Computed values

formula  symmetry  system  method  result  experiment
Ti₄Ir₂Si₃Ge  Immm, orthorhombic  -  TASK  N(E) within ~0.4 eV of E_F 0.432 states/eV per atom  -
Ca2FeO3Cl  P4/nmm  -  r²SCAN  N(E) within ~0.4 eV of E_F 0.143 states/eV per atom; DOS spin polarization near E_F -56.01 %; maximum spin magnetic moment on a single atom 3.944 Bohr magnetons  ordered moment 3.89 μB (for Fe, at 4 K, by neutron diffraction, on a powder)
Mn2IrRh2PtAl2  P-4m2  P-4m2 order with 33% unlike pairs  PBEsol  N(E) within ~0.4 eV of E_F 0.382 states/eV per atom; DOS spin polarization near E_F 42.60 %; maximum spin magnetic moment on a single atom 3.607 Bohr magnetons; E_rel (reference: P4̄m2 ordering, 100% unlike pairs) 14.31 meV/atom  -
Ta₃Si  I4̄, tetragonal  -  TM  N(E) within ~0.4 eV of E_F 0.645 states/eV per atom  -
Bi₈TeSe₃P₂  Pm, monoclinic  -  r²SCAN+D3(BJ)  N(E) within ~0.4 eV of E_F 0.335 states/eV per atom  -
LTO La₂CuO₄  -  -  TM  N(E) within ~0.4 eV of E_F 0.149 states/eV per atom  -
Mg₇CuO₈  P4/mmm, tetragonal  -  r²SCAN  N(E) within ~0.4 eV of E_F 0.073 states/eV per atom; DOS spin polarization near E_F -75.94 %; Voigt–Reuss–Hill shear modulus 121.4 GPa; VRH Young's modulus 294.6 GPa; elastic tensor component C11 294.9 GPa; elastic tensor component C12 103.3 GPa  -
Tl₄Sb₃PS₄  Cm, monoclinic  -  LDA  N(E) within ~0.4 eV of E_F 0.211 states/eV per atom  -
Ga₅Te₆  C2/m, monoclinic  -  HSE06  N(E) within ~0.4 eV of E_F 0.255 states/eV per atom  -
Nb₅B₆  Cmmm, orthorhombic  under uniaxial strain of +1.5% in the [010] direction, other dimensions fixed  r²SCAN  N(E) within ~0.4 eV of E_F 0.285 states/eV per atom; elastic strain energy 3.970 meV/atom; uniaxial stress (tension positive) 7.835 GPa  -
Ta₅B₆  Cmmm, orthorhombic  -  BLYP  N(E) within ~0.4 eV of E_F 0.259 states/eV per atom  -
Au₆Sn₂Bi₃Sb  Amm2, orthorhombic  under uniaxial strain of +0.8% in the [001] direction  HSE06  N(E) within ~0.4 eV of E_F 0.349 states/eV per atom; elastic strain energy 0.399 meV/atom; uniaxial stress (tension positive) 0.749 GPa  -
FeSi₅  I4/mcm, tetragonal  -  PBEsol  N(E) within ~0.4 eV of E_F 0.495 states/eV per atom  -
Sc₅Co₄Sb  P4/mmm, tetragonal  spin-restricted  r²SCAN  N(E) within ~0.4 eV of E_F 0.501 states/eV per atom; energy relative to the ferromagnetically initialized state 162.9 meV per Co atom  -
ZrTiN₂  C2, monoclinic  (010) in-plane biaxial strain of -4.5%, no out-of-plane cell relaxation  HSEsol  N(E) within ~0.4 eV of E_F 0.285 states/eV per atom  -
C20H16Br4InS8Se8  P-1  at 2 GPa  rev-vdW-DF2  N(E) within ~0.4 eV of E_F 0.062 states/eV per atom  -
Mo₂Co₅NiAl₄  I4/mmm, tetragonal  -  OFR2  N(E) within ~0.4 eV of E_F 0.641 states/eV per atom  -
V₄O₉  Pnma, orthorhombic  under uniaxial strain of +1.5% in the [010] direction  PBEsol  N(E) within ~0.4 eV of E_F 0.323 states/eV per atom; DOS spin polarization near E_F 52.48 %; maximum spin magnetic moment on a single atom 0.768 Bohr magnetons; elastic strain energy 2.015 meV/atom; uniaxial stress (tension positive) 3.784 GPa  -
PtSn₂Ta₂S₁₀  P3̄m1, trigonal  keeping the PtSn₂V₂S₁₀ lattice  r²SCAN+D3(BJ)  N(E) within ~0.4 eV of E_F 0.229 states/eV per atom  -
Ga₃B₂SbN₃As₃  P31m, trigonal  -  PBEsol+D3(BJ)  N(E) within ~0.4 eV of E_F 0.217 states/eV per atom  -
TiNb₂WCo₂  I4mm, tetragonal  under biaxial strain of +1.5% in the (001) plane  SOGGA  N(E) within ~0.4 eV of E_F 1.137 states/eV per atom  -
TaPt₃S₃Se₅  P3m1, trigonal  -  rVV10  N(E) within ~0.4 eV of E_F 0.346 states/eV per atom; Voigt–Reuss–Hill shear modulus 27.37 GPa; VRH Young's modulus 68.82 GPa; elastic tensor component C11 145.8 GPa; elastic tensor component C12 45.75 GPa; elastic tensor component C13 27.30 GPa  -
CuSn₂O₃  P4mm, tetragonal  under uniaxial strain of +0.75% in the [110] direction  LDA  N(E) within ~0.4 eV of E_F 0.333 states/eV per atom  -
ZrIrSi  Pnma, orthorhombic  -  HISS  N(E) within ~0.4 eV of E_F 0.412 states/eV per atom  -